Computed values

With HSE06@PBE, we obtain for hexagonal Na3Sb (P63/mmc) (+3% uniaxial strain along [1-100]) a calculated direct gap Eg,dir of 0.955 eV. In the lab, Na3Sb (hexagonal, P63/mmc) shows a band gap of 1.1 eV (n-type photocathode). With HSE06, we obtain for AlInPSb (P-4m2, No. 115) a calculated direct gap Eg,dir of 0.903 eV. With WC, we obtain for InGaN2 (P-4m2) a calculated direct gap Eg,dir of 0.220 eV. As measured, In0.5Ga0.5N (alloy, wurtzite, P63mc) has a band gap of 1.75 eV (film, 295 K, optical absorption). With PBEsol, we obtain for Sn2ZrSr3O9 (Cmmm, No. 65) a calculated direct gap Eg,dir of 2.967 eV. Calculations on layered NbLiO2 (+1% isotropic strain within the (0001) plane) with GLLB-SC yield a calculated direct gap Eg,dir of 2.264 eV. Calculations on trigonal Te (P3121, No. 152) with r2SCAN+D3(BJ) yield a calculated direct gap Eg,dir of 0.315 eV. Measurements on it find a band gap of 0.32 eV (298 K). Calculations on GeBi2Te4 (R3m, No. 160) with LDA yield a calculated direct gap Eg,dir of 0.380 eV. Experiment gives GeBi2Te4 (alloy, R-3m) a band gap of 0.18 eV (10 K, photon-energy-dependent ARPES). With RPBE, we obtain for β-Si3N4 (-2.4% isotropic strain within the (0001) plane) a calculated direct gap Eg,dir of 4.280 eV. In experiments on unstrained Si3N4 (γ, spinel, Fd-3m), the band gap is 5.05 eV. Calculations on Ge3N4 (P31c, No. 159) (+1.5% isotropic strain within the (0001) plane) with PBE0 yield a calculated direct gap Eg,dir of 4.325 eV. With GW (G₀W₀@LDA), we obtain for ZrBaS3 (P3m1, No. 156) a calculated direct gap Eg,dir of 2.465 eV. Measurements on ZrBaS3 (Pnma) find a band gap of 1.88 eV (powder, diffuse reflectance). Calculations on Na3AsS3 (R3c, No. 161) with vdW-DF-cx yield a calculated direct gap Eg,dir of 2.270 eV. Calculations on Pb2ZnSeTe2 (P3m1) with optB88-vdW yield a calculated direct gap Eg,dir of 0.805 eV. Calculations on InY2ScO6 (R3, No. 146) with rSCAN yield a calculated direct gap Eg,dir of 4.609 eV. Calculations on TiO2 (P42/nmc, No. 137) with GW (G₀W₀@PBE) yield a calculated direct gap Eg,dir of 3.938 eV. Experiment gives TiO2 (anatase, I41/amd) a smallest direct gap of 3.5 eV. With HSEsol, we obtain for Ag2InScO4 (P-3m1) (+1% biaxial strain in the (0001) plane) a calculated direct gap Eg,dir of 3.088 eV. With PBE0, we obtain for K2CuSb (Cmcm) (+2% biaxial strain in the (001) plane, other dimensions held) a calculated direct gap Eg,dir of 2.654 eV.